First-principles data

BaCu2O2 (I41/amd), Ni substituting for Cu, 1 in 12; CAM-B3LYP; theoretical widest gap near the Fermi level 5.458 eV; theoretical gap between filled and empty levels 5.458 eV; net spin moment of the cell 1 μB; largest spin moment on one atom 0.946 μB
Sc6ReO12 (R-3), neutral helium interstitial, 38-atom cell, from the pure elements; SevenNet-0 (machine-learned potential); formation energy 0.11 eV
Hf2GeN(11-20) surface (P63/mmc), 6.4 Å film; GGA-PBEsol (remark: doubtful); density of states within about 0.2 eV of the Fermi level 0.613 states/eV per atom
Fe5Pt4 (I4/mmm); EAM (force field); volume 12.6 Å³/atom
LaYAuZn (F-43m), neutral gold-on-zinc antisite, 32-atom cell, from the pure elements; PET-OMat-S (machine-learned potential); formation energy -1.10 eV
pucherite (BiVO4); SCAN; theoretical band gap 2.88 eV
V7Ir (I4/mmm), neutral vanadium-on-iridium antisite, 32-atom cell, V-rich; r²SCAN+rVV10+SOC (remark: doubtful: it includes the strain energy of another functional's geometry); formation energy -0.07 eV
TaNb3Co8 (P3m1), neutral vacant cobalt site (site 1 of 4), 36-atom cell; r²SCAN; mean outward shift of the defect site's first shell of neighbours -0.057 Å; largest shift of a host atom 0.059 Å
HfMoCN (P31m), Cr substituting for Mo (6-fold site), 16.7% Cr; r²SCAN; density of states within about 0.4 eV of the Fermi level 0.425 states/eV per atom
Bi2SbTe (R-3m); MS0; density of states within about 0.2 eV of the Fermi level 0.629 states/eV per atom; mean Fermi velocity 10.52 10⁵ m/s
Ca5Ag4Zn (P4/mmm); MACE-MPA-0 (machine-learned potential); volume 25.7 Å³/atom
GeO2(0 0 1) surface (C2/m), 10.6 Å film; r²SCAN+rVV10; theoretical smallest direct gap 3.435 eV [experiment: bulk GeO2 (rutile, P42/mnm): band gap = 4.68 eV (10 K, optical absorption)]